{"compound": "Cd5MgS6", "space_group": "#8", "method": "DFT-HSE06", "volumetric mass density [g cm⁻³]": 4.312, "⟨dNN⟩ [angstrom]": 2.508, "unit-cell parameter a [angstrom]": 7.161, "b [angstrom]": 12.40, "lattice constant c [angstrom]": 7.161, "β angle of the conventional unit cell [°]": 109.5}
{"compound": "FeB-type hafnium monosilicide", "method": "DFT-r2SCAN", "volumetric mass density [g cm⁻³]": 10.13, "⟨dNN⟩ [angstrom]": 2.578, "unit-cell parameter a [angstrom]": 6.865, "b [angstrom]": 3.774, "lattice constant c [angstrom]": 5.226, "smallest separation between any hafnium atom and another atom [angstrom]": 2.702, "experimental value": "density = 10.27 g/cm³ (FeB type), a = 6.889, b = 3.772, c = 5.223 Å (diffraction, on the paper's own axes)"}
{"compound": "Sr3Ca3As4P2", "space_group": "P-62m", "method": "DFT-r2SCAN", "volumetric mass density [g cm⁻³]": 3.697, "⟨dNN⟩ [angstrom]": 2.739, "unit-cell parameter a [angstrom]": 7.983, "lattice constant c [angstrom]": 6.060, "mean Ca–neighbor distance (6 nearest neighbors) [angstrom]": 3.052, "mean Sr–neighbor distance (6 nearest neighbors) [angstrom]": 3.112}
{"compound": "PdMoTi2", "space_group": "#225", "method": "DFT-r2SCAN", "volumetric mass density [g cm⁻³]": 8.051, "⟨dNN⟩ [angstrom]": 2.713, "unit-cell parameter a [angstrom]": 6.265, "mean distance between the titanium site and the 8 closest atoms [angstrom]": 2.713}
{"compound": "Cd3ZnSb8", "space_group": "#1", "method": "DFT-HSE06", "volumetric mass density [g cm⁻³]": 5.469, "⟨dNN⟩ [angstrom]": 2.760, "unit-cell parameter a [angstrom]": 6.135, "b [angstrom]": 6.152, "lattice constant c [angstrom]": 11.08, "mean Zn–neighbor distance (4 nearest neighbors) [angstrom]": 2.707}
{"compound": "Na3TeO3F3", "space_group": "#146", "method": "DFT-r2SCAN", "volumetric mass density [g cm⁻³]": 3.764, "⟨dNN⟩ [angstrom]": 2.040, "unit-cell parameter a [angstrom]": 5.660, "average distance from the Na site to its first coordination shell [angstrom]": 2.622}
{"compound": "Ti4MoAl3", "space_group": "I4/mmm", "method": "DFT-r2SCAN", "volumetric mass density [g cm⁻³]": 4.796, "⟨dNN⟩ [angstrom]": 2.724, "unit-cell parameter a [angstrom]": 4.416, "lattice constant c [angstrom]": 13.08, "mean distance between the titanium site and the 14 closest atoms [angstrom]": 2.930}
{"compound": "InZrLiCa", "space_group": "#216", "method": "DFT-r2SCAN", "volumetric mass density [g cm⁻³]": 4.380, "⟨dNN⟩ [angstrom]": 3.147, "unit-cell parameter a [angstrom]": 7.267, "mean distance between the zirconium site and the 8 closest atoms [angstrom]": 3.147}
{"compound": "Au2Co4MnMgN2", "space_group": "#139", "method": "DFT-r2SCAN", "volumetric mass density [g cm⁻³]": 10.33, "⟨dNN⟩ [angstrom]": 2.090, "unit-cell parameter a [angstrom]": 5.375, "lattice constant c [angstrom]": 8.201, "mean distance between the cobalt site and the 2 closest atoms [angstrom]": 1.903}
{"compound": "SnNiAuPd", "space_group": "#156", "method": "DFT-r2SCAN", "volumetric mass density [g cm⁻³]": 11.03, "⟨dNN⟩ [angstrom]": 2.520, "unit-cell parameter a [angstrom]": 4.022, "lattice constant c [angstrom]": 5.165, "mean distance between the palladium site and the 6 closest atoms [angstrom]": 2.662}
{"compound": "GaCrIr2O8", "space_group": "#71", "method": "DFT-r2SCAN", "volumetric mass density [g cm⁻³]": 8.568, "⟨dNN⟩ [angstrom]": 1.936, "unit-cell parameter a [angstrom]": 6.147, "b [angstrom]": 6.290, "lattice constant c [angstrom]": 6.357, "mean Ga–neighbor distance (6 nearest neighbors) [angstrom]": 1.971}
{"compound": "CoAl7", "space_group": "Fm-3m", "method": "DFT-PBEsol", "volumetric mass density [g cm⁻³]": 3.492, "⟨dNN⟩ [angstrom]": 2.752, "unit-cell parameter a [angstrom]": 7.783, "mean distance between the aluminum site and the 12 closest atoms [angstrom]": 2.752}
{"compound": "BiCsFr2H2F4", "space_group": "#139", "method": "DFT-r2SCAN", "volumetric mass density [g cm⁻³]": 5.560, "⟨dNN⟩ [angstrom]": 2.561, "unit-cell parameter a [angstrom]": 7.179, "lattice constant c [angstrom]": 10.04, "mean distance between the cesium site and the 6 closest atoms [angstrom]": 2.814}
{"compound": "Mg2Cd2S3Se", "space_group": "Cm", "method": "DFT-r2SCAN", "volumetric mass density [g cm⁻³]": 3.744, "⟨dNN⟩ [angstrom]": 2.489, "unit-cell parameter a [angstrom]": 15.18, "b [angstrom]": 4.147, "lattice constant c [angstrom]": 7.147, "β angle of the conventional unit cell [°]": 117.8}
{"compound": "CuHfP", "space_group": "#187", "method": "DFT-PBEsol", "volumetric mass density [g cm⁻³]": 10.44, "⟨dNN⟩ [angstrom]": 2.388, "unit-cell parameter a [angstrom]": 3.779, "lattice constant c [angstrom]": 3.511, "mean distance between the copper site and the 3 closest atoms [angstrom]": 2.182}
{"compound": "Cu2Pb3Se2Te3", "space_group": "R3m", "method": "DFT-r2SCAN", "volumetric mass density [g cm⁻³]": 8.074, "⟨dNN⟩ [angstrom]": 2.900, "unit-cell parameter a [angstrom]": 4.172, "lattice constant c [angstrom]": 52.78, "mean distance between the copper site and the 6 closest atoms [angstrom]": 2.794}
{"compound": "BiYRa2O6", "space_group": "#12", "method": "DFT-PBEsol", "volumetric mass density [g cm⁻³]": 8.717, "⟨dNN⟩ [angstrom]": 2.288, "unit-cell parameter a [angstrom]": 10.58, "b [angstrom]": 6.107, "lattice constant c [angstrom]": 6.112, "β angle of the conventional unit cell [°]": 125.3}
{"compound": "InTl2Rb3O6", "space_group": "#12", "method": "DFT-r2SCAN", "volumetric mass density [g cm⁻³]": 7.404, "⟨dNN⟩ [angstrom]": 2.398, "unit-cell parameter a [angstrom]": 5.952, "b [angstrom]": 10.31, "lattice constant c [angstrom]": 6.700, "β angle of the conventional unit cell [°]": 107.2}
{"compound": "VNaOCl4", "space_group": "#5", "method": "rVV10", "volumetric mass density [g cm⁻³]": 2.605, "⟨dNN⟩ [angstrom]": 2.192, "unit-cell parameter a [angstrom]": 12.12, "b [angstrom]": 3.870, "lattice constant c [angstrom]": 6.656, "β angle of the conventional unit cell [°]": 108.9}
{"compound": "WRu3C4", "space_group": "R3m", "method": "DFT-r2SCAN", "volumetric mass density [g cm⁻³]": 9.415, "⟨dNN⟩ [angstrom]": 1.970, "unit-cell parameter a [angstrom]": 6.697, "lattice constant c [angstrom]": 7.289, "mean distance between the carbon site and the 13 closest atoms [angstrom]": 2.807}
{"compound": "Sb6O8S", "space_group": "#148", "method": "DFT-PBEsol", "volumetric mass density [g cm⁻³]": 5.820, "⟨dNN⟩ [angstrom]": 2.087, "unit-cell parameter a [angstrom]": 6.684, "lattice constant c [angstrom]": 19.70, "mean Sb–neighbor distance (5 nearest neighbors) [angstrom]": 2.295}
{"compound": "bismuth sulphide (Bi2S3)", "space_group": "#11", "method": "DFT-r2SCAN", "volumetric mass density [g cm⁻³]": 5.817, "⟨dNN⟩ [angstrom]": 2.695, "unit-cell parameter a [angstrom]": 7.420, "b [angstrom]": 4.038, "lattice constant c [angstrom]": 9.807, "β angle of the conventional unit cell [°]": 92.44, "experimental value": "Bi2S3 (Pnma): density = 6.7 g/cm³"}
{"compound": "InCu3Zr4", "space_group": "#123", "method": "DFT-PBEsol", "volumetric mass density [g cm⁻³]": 7.843, "⟨dNN⟩ [angstrom]": 2.853, "unit-cell parameter a [angstrom]": 4.219, "lattice constant c [angstrom]": 7.974, "mean distance between the copper site and the 12 closest atoms [angstrom]": 2.909}
{"compound": "BeNaAs", "space_group": "#129", "method": "DFT-r2SCAN", "volumetric mass density [g cm⁻³]": 3.439, "⟨dNN⟩ [angstrom]": 2.553, "unit-cell parameter a [angstrom]": 3.891, "lattice constant c [angstrom]": 6.822, "mean distance between the beryllium site and the 4 closest atoms [angstrom]": 2.356, "experimental value": "BeNaAs (Ni2In type, P63/mmc): density = 3.16 g/cm³ (directly measured density)"}